When Al1 B1 N2 in P4̄m2 (+1.5% isotropic strain within the (001) plane) is calculated with HSE06@PBE, the calculated minimum vertical band gap is 4.325 eV.
When zinc blende GaAs is calculated with DFT (LDA), the average volume per atom is 22.1 Å³ per atom. When it is measured, the volume is 22.59 Å³/atom (diffraction).
When LiBaSb (lithium barium antimonide) in P6₃/mmc is calculated with GW (G0W0 from PBE), the calculated band gap Eg is 1.10 eV.
We ran DFT-r2SCAN on cubic antiperovskite Na₃OCl (+0.5% isotropic strain within the (001) plane) and found that its E_strain is 0.265 meV atom⁻¹ and its average in-plane stress (tensile positive) is 0.455 GPa.
When B3 In1 N4 in P4̄3m (+0.75% isotropic strain within the (001) plane) is calculated with DFT-PBEsol, the average volume per atom is 8.0 Å³ per atom.
When Cs₂PtI₆ (cesium platinum iodide) in Fm3̄m is calculated with DFT-PBEsol, the lowest zone-center optical phonon frequency (negative if imaginary) is 23.70 1/cm.
We ran r2SCAN+D3(BJ) on InGaAlP₃ (indium gallium aluminum phosphide) in P3m1 and found that its electron band mass is 0.16 m_e.
When ordered Mg₀.₅Hg₀.₅S in P4̄m2 (+2% isotropic strain within the (001) plane) is calculated with DFT-PBEsol, the reciprocal of the direction-averaged inverse hole effective mass is 0.335 m_e, the G_Hill is 16.74 GPa, the E_Hill is 45.57 GPa, the elastic stiffness c11 is 89.68 GPa and the elastic stiffness c12 is 37.68 GPa.